Computed values

BiS3Sb3Te3 in Imm2, orthorhombic, pressure: 4 GPa
functional: DFT-PBEsol
atomic volume: 25.1 Å³/atom

Ag7AuCd2Sb in Cm, monoclinic
functional: DFT-PBEsol
atomic volume: 17.9 Å³/atom

In2Ga2GeO8 in C2/m, -1% biaxial strain in the (001) plane
functional: DFT-PBEsol
atomic volume: 12.4 Å³/atom

Ru4NiGe5 in C2/m
functional: SevenNet-l3i5 (machine-learned potential)
atomic volume: 13.8 Å³/atom

Cr6Fe7 in R-3m, rhombohedral
functional: MEAM (force field)
atomic volume: 12.2 Å³/atom

As4GaIn3 in R-3m, rhombohedral
functional: DFT-PBEsol
atomic volume: 21.6 Å³/atom

La3MgN in Pmmm, orthorhombic, -1% equibiaxial strain in (010)
functional: hybrid DFT (HSE06)
atomic volume: 28.0 Å³/atom

L12 Rh3Ta
functional: mBEEF
atomic volume: 14.1 Å³/atom
experiment: volume = 14.38 Å³/atom (diffraction)

Cs2MnBr4 in I4/mmm
functional: HISS
remark: not the ground state
atomic volume: 37.4 Å³/atom
experiment: Cs2MnBr4 (Pnma): volume = 38.27 Å³/atom (diffraction)

NiPt3Te4 in Fmmm, orthorhombic, +3% equibiaxial strain in (001)
functional: DFT (r2SCAN)
atomic volume: 26.7 Å³/atom

stannite-type Cu2SiTe4Zn, -1.5% equibiaxial strain in (110)
functional: DFT (r2SCAN)
atomic volume: 26.1 Å³/atom

F2HLi in R-3m, rhombohedral, +1.5% equibiaxial strain in (11-20)
functional: DFT (LDA)
atomic volume: 8.1 Å³/atom

In3AlSbP2As in Ima2, +2% biaxial strain in the (001) plane
functional: DFT-PBEsol
atomic volume: 27.3 Å³/atom

AgAu3Hg4S4 in P-1, triclinic
functional: DFT (r2SCAN)
atomic volume: 24.8 Å³/atom

C3CrTaZr in Imm2, orthorhombic
functional: DFT-PBEsol
atomic volume: 10.8 Å³/atom

O6S2TeY6 in P-31m, trigonal
functional: DFT-PBEsol
atomic volume: 16.9 Å³/atom

CuV2 in Fmmm, orthorhombic, +0.8% equibiaxial strain in (001)
functional: WC
atomic volume: 12.6 Å³/atom

rock salt gallium phosphide in Fm-3m, cubic
functional: WC
atomic volume: 16.8 Å³/atom
experiment: GaP (F-43m): volume = 20.24 Å³/atom (diffraction)

Sr3Ag2Zn2Sb4 in P-3m1
functional: DFT (r2SCAN)
atomic volume: 28.2 Å³/atom

HgGeO3 in R-3c
functional: DFT (r2SCAN)
atomic volume: 10.7 Å³/atom

CdLa2MnO6 in R3, rhombohedral, R3 site ordering, fraction of unlike pairs = 57%
functional: DFT (r2SCAN)
atomic volume: 13.3 Å³/atom

Cs4KP2Rb in P-6m2, hexagonal
functional: DFT-PBEsol
atomic volume: 40.9 Å³/atom

S2SeTeW2 in P3m1, trigonal, -3% equibiaxial strain in (0001)
functional: rev-vdW-DF2
atomic volume: 19.3 Å³/atom

Pb3CdSnTe5 in R-3m, R3m order with 14% unlike pairs
functional: PET-MAD-S 1.6 (machine-learned potential)
atomic volume: 33.2 Å³/atom